DFT results

[r²SCAN] SrRhPdP2 (I-4m2): lattice constant a = 4.174 Å, lattice constant c = 9.790 Å, density = 6.988 g/cm³, mean distance to the nearest neighbour = 2.526 Å, shortest distance between two atoms = 2.267 Å
[PBEsol] intermetallic Fe5Co7 (P3m1), Ru_Fe (site 5 of 5), 6.67% Ru doping (remark: doubtful): lattice constant a = 2.455 Å, lattice constant c = 24.00 Å, mean distance from the doped site to its 12 nearest neighbours = 2.463 Å, change in volume per atom = 1.548 %
[r²SCAN] HgCd5Se4Te2 (Cm), As_Te (next to 3 Cd and 1 Hg), 1 out of 6: lattice constant a = 16.46 Å, lattice constant b = 4.379 Å, lattice constant c = 10.57 Å, mean distance from the doped site to its 4 nearest neighbours = 2.583 Å, change in volume per atom = -1.440 %
[r²SCAN] Cd2MgSeTe2 (Imm2), Hg_Cd (next to 2 Se and 2 Te), 1 out of 10: lattice constant a = 4.519 Å, lattice constant b = 4.528 Å, lattice constant c = 18.95 Å, mean distance from the doped site to its 4 nearest neighbours = 2.778 Å, change in volume per atom = 0.123 %
[r²SCAN] Ba2MgBi2 (C2/c): lattice constant a = 10.43 Å, lattice constant b = 14.61 Å, lattice constant c = 7.192 Å
[HSE06] intermetallic Na2Li2CaBi2 (R-3m): lattice constant a = 4.943 Å, lattice constant c = 26.34 Å, density = 4.629 g/cm³, mean distance to the nearest neighbour = 3.050 Å, shortest distance between two atoms = 2.860 Å
[r²SCAN] Ba2CdSe3 (barium cadmium selenide) (Pnma): lattice constant a = 9.313 Å, lattice constant b = 4.527 Å, lattice constant c = 18.05 Å; vs experimental value: a = 9.225, b = 4.482, c = 17.871 Å (diffraction, on the paper's own axes)
[r²SCAN] PdF4 (Fdd2): lattice constant a = 9.159 Å, lattice constant b = 9.426 Å, lattice constant c = 5.793 Å; vs experimental value: a = 9.37 Å (296 K, X-ray powder diffraction, on the paper's own axes)
[PBEsol] intermetallic Ti4Nb2Mo, film, in (001) orientation,, ~12 Å slab cut parallel to the {11-20} planes of the hexagonal parent structure: lattice constant a = 2.826 Å, lattice constant b = 6.879 Å, mean distance to the nearest neighbour = 2.620 Å, height between the outermost atoms = 10.68 Å
[r²SCAN] GeTe (P4/m): lattice constant a = 11.40 Å, lattice constant c = 4.010 Å, density = 5.106 g/cm³, mean distance to the nearest neighbour = 2.730 Å, shortest distance between two atoms = 2.717 Å; vs experimental value: GeTe (rhombohedral, low-temperature, R3m): density 6.29 g/cm³ (x-ray density)
[r²SCAN] intermetallic Ag2Al3 (R-3m): lattice constant a = 2.944 Å, lattice constant c = 32.70 Å, density = 6.021 g/cm³, mean distance to the nearest neighbour = 2.762 Å, shortest distance between two atoms = 2.758 Å
[r²SCAN] Hf5TaC2 (P3m1): lattice constant a = 3.205 Å, lattice constant c = 15.58 Å
[r²SCAN] Cs2SiH2F4 (C2/m): lattice constant a = 10.57 Å, lattice constant b = 5.951 Å, lattice constant c = 4.924 Å, density = 3.991 g/cm³, mean distance to the nearest neighbour = 1.968 Å, β of the conventional cell = 92.83 °
[r²SCAN] Ca2PdIn (P4/mmm): lattice constant a = 3.600 Å, lattice constant c = 7.639 Å, density = 5.054 g/cm³, mean distance to the nearest neighbour = 3.125 Å, shortest distance between two atoms = 3.063 Å
[r2SCAN+rVV10] CoTeI (C2/m): lattice constant a = 14.21 Å, lattice constant b = 3.743 Å, lattice constant c = 6.639 Å, density = 6.662 g/cm³, mean distance to the nearest neighbour = 2.555 Å, β of the conventional cell = 117.8 °
[r²SCAN] Sr2Cu3O5 (Cmmm), C substituting for O (site 1 of 3), 10% C: lattice constant a = 3.762 Å, lattice constant b = 20.80 Å, lattice constant c = 3.507 Å, mean distance from the doped site to its 2 nearest neighbours = 1.826 Å, change in volume per atom = 4.375 %